r2SCAN+rVV10 gives HfSSe [No. 12] (+2.25% shear strain between [010] and [001]) a strain energy E_s of 2.119 meV/atom and a shear stress σ_s of 1.261 GPa.
PBE predicts that wurtzite ZnS [P63mc] (-2% biaxial strain in the (0001) plane) has a frequency of the lowest Γ-point optical mode (negative values denote imaginary frequencies) of 70.80 cm-1 and an orientationally averaged electronic relative permittivity ε_r,∞ of 5.855. Experimentally, unstrained ZnS (phase not stated) has an electronic permittivity of 5.13 (single crystal, square of refractive index extrapolated to long wavelength, prism refraction).
r2SCAN gives GaBSb₂ [No. 115] a frequency of the lowest Γ-point optical mode (negative values denote imaginary frequencies) of 78.45 cm-1.
r2SCAN gives Cd₄HgTe₅ [No. 44] an E_f of -0.49 eV atom⁻¹.
EAM (force field) predicts that iron platinum (FePt) [No. 187] has a volume of 12.4 Å³ per atom. When FePt (P4/mmm) is measured, the volume is 13.70 Å³/atom (diffraction).
BLYP predicts that Fe₃PtB₄ [No. 6] has a net spin moment of 0.26 μB per atom.
r2SCAN predicts that an isolated sheet of vanadium disulfide (VS₂) has a net spin moment of 0.29 μB per atom.
PBE+D3(BJ) gives In₅GaTe₂Se₄ [No. 156] (+3.6% biaxial strain in the (0001) plane, other dimensions held) an average in-plane stress (tensile positive) of 2.470 GPa.
PBEsol gives Li₄Ti₂PbSiO₁₀ [No. 115] a theoretical direct gap E_g,dir of 1.974 eV.
PBEsol gives WRuIrCo [Pmmm] an isotropic aggregate V_S of 3.486 km/s and a θ_D from elastic constants of 487.4 K.
PET-OMat-S (machine-learned potential) predicts that palladium diarsenide (PdAs₂) [No. 15] has a Voigt–Reuss–Hill shear modulus of 33.31 GPa, a Young's modulus E in the Hill approximation of 87.08 GPa, a Poisson's ratio (Voigt–Reuss–Hill average) of 0.307, a longitudinal sound velocity v_l (polycrystalline) of 4.162 km/s, an isotropic aggregate V_S of 2.197 km/s and a θ_D from elastic constants of 266.9 K.
SCAN gives Pb₂HfTiO₆ [No. 123] a theoretical electronic band gap of 2.06 eV.
PBEsol predicts that Ge₃Si₃N₈ [No. 146] has a theoretical direct gap E_g,dir of 3.120 eV.
vdW-DF-cx predicts that rock-salt cobalt monoxide (remark: not the ground state) has an average DOS within approximately ±0.2 eV of the Fermi level of 2.045 states/eV per atom, an average Fermi velocity of 1.361 10⁵ m/s, a spin polarization around the Fermi energy of -68.28 %, an elastic stiffness coefficient c11 of 218.7 GPa, an elastic stiffness coefficient c12 of 134.2 GPa and an elastic stiffness coefficient c44 of -43.72 GPa. In experiments on CoO (Fm-3m), the C11 is 256 GPa, the C12 is 146.99 GPa (single crystal, 298 K) and the C44 is 83 GPa (single crystal, 298 K).
PBEsol+D3 predicts that CdSnO₂ [No. 99] has a theoretical direct gap E_g,dir of 1.012 eV.
HSE06@PBE predicts that an isolated sheet of GeBrI (+0.5% biaxial strain in its plane) (remark: doubtful) has an ionization potential (IP) of 6.76 eV.
PBEsol predicts that hafnium mononitride (HfN) [No. 225] (on the lattice of TiN) (remark: without LO-TO splitting) has a highest optical phonon frequency at Γ of 715 cm-1.
PBEsol+D3(BJ) predicts that InGaAsSb [No. 25] (+1.5% biaxial strain in the (010) plane) has a volume of 28.0 Å³ per atom.
WC predicts that iron trigallide (FeGa₃) [No. 136] has a theoretical direct gap E_g,dir of 0.654 eV.
CHGNet 0.3.0 (machine-learned potential) gives Hf₂TiVN₄ [No. 99] (at 8 GPa) a volume of 10.2 Å³ per atom.
r2SCAN predicts that NbMo₃ [No. 65] (+2% uniaxial strain along [010], other dimensions held) has a mean nearest-neighbour (NN) spacing of 2.731 Å, a shortest bond length from Nb to its first coordination sphere of 2.799 Å and a longest Nb bond length in the first coordination shell of 2.808 Å.
rSCAN predicts that SrLaAuSi₃ [No. 38] (remark: doubtful) has an average DOS within approximately ±0.4 eV of the Fermi level of 0.367 states/eV per atom.
PBEsol predicts that Mg₂BiCl [No. 160] (remark: without LO-TO splitting) has a highest optical phonon frequency at Γ of 255 cm-1.
r2SCAN+D3(BJ)+SOC gives delta-MoN [P63mc] (+2.25% biaxial strain in the (0001) plane, other dimensions held) an average DOS within approximately ±0.4 eV of the Fermi level of 0.366 states/eV per atom.
MACE-MPA-0 (machine-learned potential) gives SnC₂SiO₈ [No. 71] (remark: doubtful: it relaxed to a cell whose proportions differ from the given one's by over 8%) a volume of 11.3 Å³ per atom.
r2SCAN predicts that Cu₃TeS₃Cl [No. 160] (+3% biaxial strain in the (0001) plane) has an electron effective mass of 0.35 m₀.
MACE-MPA-0 (machine-learned potential) predicts that FeNiS4 [P2/m] (+1% uniaxial strain along [100]) has a strain energy E_s of 0.691 meV/atom and a uniaxial stress (tension positive) of 1.618 GPa.
LDA gives Cs₃CoBr₅ [No. 140] (+1% biaxial strain in the (001) plane) a maximum local spin moment of 2.393 μ_B, a strain energy E_s of 0.446 meV/atom and an average in-plane stress (tensile positive) of 0.203 GPa.
PBE gives GeSi₂O₆ [No. 5] (+1.2% uniaxial strain along [100]) a strain energy E_s of 0.343 meV/atom and a uniaxial stress (tension positive) of 0.815 GPa.
PBE gives TiCoCu₂ [No. 99] (+1% biaxial strain in the (001) plane) a volume of 12.8 Å³ per atom.
optB88-vdW gives TaWSSe₃ [No. 156] (+1.5% biaxial strain in the (0001) plane) an average DOS within approximately ±0.2 eV of the Fermi level of 0.439 states/eV per atom, a strain energy E_s of 6.552 meV/atom and an average in-plane stress (tensile positive) of 3.192 GPa.
PBE gives CoCd₅O₆ [No. 156] a volume of 16.2 Å³ per atom.